Computed values

Crystal, Space group, Case, Functional, Remark, Volume [Å³ per atom], experiment
spinel zinc indate, Fd3̄m, -, PBEsol, -, 12.7, -
ordered InTe₀.₅Se₀.₂₅S₀.₂₅, P3m1, +1.5% biaxial strain parallel to (0001), LDA, -, 30.5, -
phosphorus trioxide (P₂O₃), Pccn, -, PBE+D3(BJ), -, 14.3, P2O3 (P21/m): volume = 16.60 Å³/atom (diffraction)
In4NPAs2, Pm, -1.2% uniaxial strain along [010], PBEsol+D3, -, 23.7, -
SrNi₅, P6/mmm, -, LDA, doubtful, 13.3, -
SnGeSiN₄, Cm, -1% biaxial strain parallel to (001), PBEsol, -, 10.3, -
Ga2AlP3, P3m1, -, PBEsol, -, 20.2, -
ZrTiSiGe, Pm, -0.8% uniaxial strain along [010], SevenNet-l3i5 (machine-learned potential), -, 17.1, -
GdMn4B4, P42/nmc, -, PBE+U, -, 10.4, -
CuInTe2, P3m1, -, PBEsol, -, 29.6, CuInTe2 (I-42d): volume = 29.33 Å³/atom (diffraction)
CdIn2HfO6, P-6m2, -, r2SCAN, -, 13.9, -
Cr₆Mn₁₆Ge₆Si, Fm3̄m, -, PBE, -, 13.4, -
ordered Ba₀.₅Sr₀.₅ZrO₃, Amm2, +1.2% strain applied along the [001] axis, rigid-ion Morse (force field), doubtful, 14.7, -
Ir₂Cu₃Al₃, P6̄m2, -, SevenNet-l3i5 (machine-learned potential), -, 14.9, -
Zn5S2Se2Te, I-4m2, -, LDA, -, 21.5, -
GeScSbTe₄, I4̄m2, +0.75% strain applied along the [001] axis, PBE, -, 31.4, -
Li₄PCl, R3̄m, -, LDA, -, 17.1, -
ordered Sn₀.₂₅Ge₀.₇₅Te, Cm, -, SevenNet-l3i5 (machine-learned potential), -, 29.7, -
rhenium ditelluride (ReTe₂), Pa3̄, -, PBEsol, -, 22.5, -
PdFe, R3̄m, -, EAM (force field), -, 13.3, -
B1 lanthanum arsenide, -, -2.4% biaxial strain parallel to (001), CHGNet 0.3.0 (machine-learned potential), -, 28.5, unstrained LaAs (Fm-3m): volume = 28.72 Å³/atom (diffraction)
Fe3Co3Ni2, Pmmm, -, PET-OMat-S (machine-learned potential), -, 11.2, -
Sc₂MnAlO₆, P4/mmm, at 8 gigapascals, PET-OMat-S (machine-learned potential), -, 9.8, -
PdNiSi₂, Pmm2, -0.75% strain applied along the [001] axis, PBE, doubtful, 13.1, -
PtNiSi₂, Pmc2₁, -2% strain applied along the [010] axis, PBE, -, 13.7, -
Ti₃Se₂Te₄, P3m1, +4.5% strain applied along the [112̄0] axis, PBE+D3(BJ), -, 24.2, -
SnO, Pmn21, -, rev-vdW-DF2, -, 19.0, SnO (P4/nmm): volume = 17.46 Å³/atom (diffraction)
rhombohedral LaAlO3, R-3c, -, PBE+D3, -, 11.0, volume = 10.85 Å³/atom (diffraction)
ordered Sc₀.₂₅Ga₀.₂₅Al₀.₅N, Pm, -, MACE-MPA-0 (machine-learned potential), -, 11.8, -
AsB₃, Cm, -, rVV10, -, 13.0, -
CsRbSn2Cl6, P4/mmm, -, SevenNet-0+D3(BJ) (machine-learned potential), -, 34.0, -
GaAl₂Sb₃, Imm2, -2% strain applied along the [010] axis, MACE-MPA-0 (machine-learned potential), -, 29.6, -